{"compound": "zircon-type YAsO4", "space_group": "I41/amd", "system": "on the r2SCAN structure", "method": "HISS", "calculated min. direct gap [eV]": 7.22}
{"compound": "Rb2In2(Te4O10)(TeO3)2", "space_group": "No. 2", "method": "r²SCANh", "formation energy [eV per atom]": -1.37}
{"compound": "chalcopyrite ZnSnP2", "space_group": "I-42d", "method": "r²SCANh", "frequency of the highest optical mode at Γ with LO–TO splitting [1/cm]": 368}
{"compound": "SmAlO3", "space_group": "No. 62", "method": "MS2", "formation energy [eV per atom]": -3.41, "expt.": "formation enthalpy = -1790 kJ/mol (perovskite, 298 K)"}
{"compound": "KAg2PS4", "space_group": "No. 121", "method": "BLYP", "atomic volume [A^3/atom]": 25.4, "expt.": "volume = 22.56 Å³/atom (diffraction)"}
{"compound": "Ca4GdO(BO3)3", "space_group": "No. 8", "method": "HSE06 hybrid DFT", "calculated min. direct gap [eV]": 6.12}
{"compound": "dolomite CaMg(CO3)2", "method": "HSE06+D3", "elastic constant C33 [GPa]": 119, "elastic constant C44 [GPa]": 44.2, "elastic constant C66 [GPa]": 72.3, "expt.": "C33 = 112.8 GPa (ultrasonic), C44 = 39.8 GPa (dolomite)"}
{"compound": "Ba2YCu3O7", "space_group": "No. 47", "method": "GGA-PBEsol", "longitudinal sound velocity [km s⁻¹]": 5.72, "transverse acoustic velocity [km s⁻¹]": 3.08, "θD [K]": 433, "expt.": "longitudinal speed of sound = 4.2 km/s (ceramic, 300 K), transverse speed of sound = 2.6 km/s (ceramic, 300 K), Debye temperature = 375 K (calorimetric)"}
{"compound": "beta-Ga2Se3", "space_group": "No. 9", "method": "HSEsol", "calculated min. direct gap [eV]": 2.10, "expt.": "band gap = 1.98 eV (β, 300 K, electrical)"}
{"compound": "LaPO4", "space_group": "No. 14", "method": "r²SCANh", "formation energy [eV per atom]": -3.34, "expt.": "formation enthalpy = -1994 kJ/mol, or -3.445 eV/atom (powder, 298 K, oxide melt solution calorimetry)"}
{"compound": "Ca5(BO3)3F", "space_group": "No. 8", "system": "on the r2SCAN structure", "method": "HISS", "calculated band-gap energy [eV]": 6.95}
{"compound": "ilmenite NiTiO3", "space_group": "R-3", "method": "r2SCAN meta-GGA", "formation energy [eV per atom]": -2.49, "expt.": "formation enthalpy = -1202.4 kJ/mol (298 K)"}
{"compound": "tetragonal Cd3P2", "method": "HSE06 hybrid DFT", "formation energy [eV per atom]": -0.13, "expt.": "formation enthalpy = -27.4 kcal/mol (298 K)"}
{"compound": "phenacite-type Zn2GeO4", "system": "on the r2SCAN structure", "method": "r²SCANh", "calculated band-gap energy [eV]": 3.68, "expt.": "band gap = 4.68 eV"}
{"compound": "chalcopyrite ZnGeAs2", "space_group": "No. 122", "method": "AM05", "effective isotropic shear modulus μ [GPa]": 40.7, "E_iso [GPa]": 101, "orientation-averaged Poisson's ratio": 0.244, "elastic constant C11 [GPa]": 104, "elastic constant C12 [GPa]": 47.1, "elastic constant C13 [GPa]": 47.7}
{"compound": "BaMnF4", "space_group": "No. 36", "method": "revPBE+D3", "atomic volume [A^3/atom]": 16.6, "expt.": "volume = 15.93 Å³/atom (255 K, diffraction)"}
{"compound": "witherite (BaCO3)", "space_group": "No. 62", "method": "BLYP", "calculated min. direct gap [eV]": 4.44}
{"compound": "half-Heusler YNiSb", "system": "on the r2SCAN structure", "method": "HSE06 with spin-orbit coupling", "calculated band-gap energy [eV]": 0.38}
{"compound": "Ti2AlC MAX phase", "space_group": "P63/mmc", "method": "AM05", "remark": "without LO-TO splitting", "highest-frequency Γ mode without LO–TO splitting [1/cm]": 668}
{"compound": "matlockite-type BaClF", "space_group": "No. 129", "method": "optB86b-vdW", "elastic constant C33 [GPa]": 67.7, "elastic constant C44 [GPa]": 20.9, "elastic constant C66 [GPa]": 25.9, "expt.": "C33 = 65.6 GPa (sound velocities), C44 = 20.4 GPa (sound velocities), C66 = 23.8 GPa (sound velocities)"}
{"compound": "vysotskite (PdS)", "space_group": "No. 84", "system": "on the r2SCAN structure", "method": "RPA", "crystal cohesive energy [eV per atom]": 3.57, "expt.": "cohesive energy = 724 kJ/mol, or 3.75 eV per atom (heats of formation)"}
{"compound": "cotunnite-type ThS2", "method": "PET-MAD (a learned potential that was trained on r²SCAN), at its own relaxed structure and not DFT's", "formation energy [eV per atom]": -2.34, "expt.": "formation enthalpy = -626.3 kJ/mol (298 K)"}
{"compound": "W", "space_group": "No. 229", "method": "MS2", "effective isotropic shear modulus μ [GPa]": 162, "E_iso [GPa]": 419, "orientation-averaged Poisson's ratio": 0.290, "elastic constant C11 [GPa]": 566, "elastic constant C12 [GPa]": 216, "elastic constant C13 [GPa]": 216, "expt.": "shear modulus = 160.2 GPa (295 K, Voigt-Reuss-Hill average of ultrasonic elastic constants), Young's modulus = 407 GPa (wire), Poisson's ratio = 0.27 (polycrystal, 298 K), C11 = 533 GPa (bcc), C12 = 204.5 GPa (single crystal, 300 K, adiabatic)"}
{"compound": "B20 PtAl", "space_group": "P213", "method": "r2SCAN meta-GGA", "lattice parameter a [Å]": 4.879, "expt.": "a = 4.864 Å (FeSi type (B20))"}
{"compound": "MgNi3C", "space_group": "Pm-3m", "method": "OFR2", "longitudinal sound velocity [km s⁻¹]": 6.48, "transverse acoustic velocity [km s⁻¹]": 2.93, "θD [K]": 430, "expt.": "Debye temperature = 287 K (cubic anti-perovskite)"}
{"compound": "spinel HgIn2S4", "method": "vdW-DF-cx", "formation energy [eV per atom]": -0.51}
{"compound": "GdB6", "space_group": "No. 221", "method": "HSEsol", "calculated band-gap energy [eV]": 0.00}
{"compound": "α-KNO3", "space_group": "Pnma", "method": "HSE06+D3", "lattice parameter a [Å]": 6.308, "cell parameter along the b axis [Å]": 5.385, "c-axis length [Å]": 9.095, "expt.": "a = 5.41 Å (oP20, on the paper's own axes)"}
{"compound": "Er3Al5O12", "space_group": "Ia-3d", "method": "revPBE+D3", "lattice parameter a [Å]": 11.970, "expt.": "a = 11.98 Å (garnet)"}
{"compound": "Hf2Au", "space_group": "No. 139", "method": "MS2", "formation energy [eV per atom]": -0.46}
{"compound": "corundum-type Ti2O3", "space_group": "No. 167", "method": "rVV10", "Ti spin magnetic moment ms [μB]": 0.00}
{"compound": "AgTaO3", "space_group": "No. 161", "method": "revPBE+D3", "lattice parameter a [Å]": 5.537, "c-axis length [Å]": 13.826, "expt.": "a = 5.528, c = 13.716 Å (diffraction)"}